Simulation summary

According to HSE06, monoclinic Fe2 O12 S3 (space group #14) has a theoretical band gap E_g of 3.68 eV.
At the Kwant, on bands from HSE06 with spin-orbit coupling level, orthorhombic ordered MgSn0.5Si0.5N2 (space group #31) (plane: (1 0 0), donors: 10, acceptors: 10, bias: 0.6, permittivity: 11.3) (remark: with a chosen permittivity of 11.3) shows a tunnel current density J_tun at a reverse voltage of 0.6 V of -1.2 log₁₀ of A/cm².
According to r2SCAN, tetragonal B2 Ba1 Rh2 (space group #139) has a phonon-limited resistivity along the most conductive direction at 300 K of 20.13 micro-ohm cm.
According to r2SCAN+rVV10, rhombohedral I1 Mo3 Se3 (space group #148) has a D_calc of 6.84 g cm⁻³, a ΔE vs. competing phases of -2 meV/atom, an E_coh per atom of 4.52 eV per atom and a DOS(E_F) of 0.68 per eV per atom.
At the vdW-DF3-opt2 level, tetragonal Mg8 Pb1 (space group #139) shows a magnetic moment per atom of 0.00 μ_B/atom.
According to r2SCAN, rhombohedral Ba2 N1 (space group #166) has a phonon-limited resistivity along the most conductive direction at 300 K of 45.16 micro-ohm cm.
In the lab, MgO (Fm-3m) shows a volume of 9.34 Å³/atom (296 K, diffraction). According to r2SCAN, B2 MgO has an average volume per atom of 9.0 A^3/atom.
At the r2SCAN level, the (100) surface plane of monoclinic Pb1 S4 Tl2 Zr1 (space group #15) shows an ionization potential (IP) of 4.47 eV.
According to r2SCAN, the (11-1) surface plane of monoclinic Ba2 F10 Mg3 (space group #12) has a surface energy σ of 0.73 J/m2.
At the r2SCAN level, BaMg2Pb2 (space group P4/nmm) shows a theoretical band gap E_g of 0.00 eV.
At the r2SCAN+U level, Sr2CuTeO6 (space group I4/m) (remark: with a line 82% as strong at 366 cm⁻¹) shows a strongest IR peak wavenumber of 649 cm^-1.
According to r2SCAN+rVV10, the (110) surface plane of monoclinic Al2 Br8 Pb1 (space group #12) has a surface energy σ of 0.07 J/m2.